Simulation summary

We ran PBEsol on SnSrHf$_{2}$O$_{6}$ in #123 and found that its harmonic average of the effective mass of holes over crystal directions is 0.482 mₑ. When wurtzite zinc(II) sulfide in #186 ((10$\bar{1}$0) plane strained biaxially by +1.5%) is calculated with PBEsol, the harmonic average of the effective mass of holes over crystal directions is 0.437 mₑ, the strain energy per atom is 3.420 meV per atom and the direction-averaged in-plane stress σ$_{ip}$ (positive for tension) is 2.053 GPa. Experimentally, unstrained ZnS (P63mc) has a hole mass of 1.4 m_e (along c, top). When SnGe$_{4}$SeTe$_{4}$ in #8 ((100) plane strained biaxially by -2%) is calculated with rVV10, the harmonic average of the effective mass of holes over crystal directions is 0.210 mₑ, the strain energy per atom is 3.819 meV per atom and the direction-averaged in-plane stress σ$_{ip}$ (positive for tension) is -1.063 GPa. When BaCl$_{2}$ (barium dichloride) in #62 (cell parameters taken from BaBr$_{2}$) is calculated with PBE, the harmonic average of the effective mass of holes over crystal directions is 2.271 mₑ. We ran PBE on an atomically thin sheet of Sc$_{2}$Se$_{2}$Te (+1.5% in-plane biaxial strain) and found that its harmonic average of the effective mass of holes over crystal directions is 0.290 mₑ, its strain energy per atom is 3.455 meV per atom and its average in-plane stress (tensile positive) is 1.390 N/m. When rutile tin(IV) oxide is calculated with PBEsol, the harmonic average of the effective mass of holes over crystal directions is 1.390 mₑ. When PbTiO$_{2}$S in #99 (at a pressure of 10 GPa) is calculated with PW91, the harmonic average of the effective mass of holes over crystal directions is 0.320 mₑ. We ran optB88-vdW on Li2GeMoO6 in R-3 (at 6 GPa) and found that its harmonic average of the effective mass of holes over crystal directions is 1.903 mₑ. We ran LDA on defect chalcopyrite cadmium selenogallate in #82 ((001) plane strained biaxially by +1.5%) and found that its harmonic average of the effective mass of holes over crystal directions is 0.256 mₑ, its strain energy per atom is 1.547 meV per atom and its direction-averaged in-plane stress σ$_{ip}$ (positive for tension) is 0.657 GPa. We ran LDA on ordered AlAs$_{0.5}$Sb$_{0.5}$ in #160 and found that its harmonic average of the effective mass of holes over crystal directions is 0.203 mₑ, its shear modulus (VRH average) is 35.08 GPa, its Young's modulus (Voigt–Reuss–Hill average) is 88.97 GPa, its C$_{11}$ is 116.2 GPa and its C$_{12}$ is 39.71 GPa. When ordered In$_{1.5}$Al$_{0.5}$O$_{3}$ in #146 is calculated with PBEsol (remark: doubtful), the harmonic average of the effective mass of holes over crystal directions is 2.478 mₑ. When InHgAsS$_{3}$ in #9 is calculated with PBE, the harmonic average of the effective mass of holes over crystal directions is 0.589 mₑ.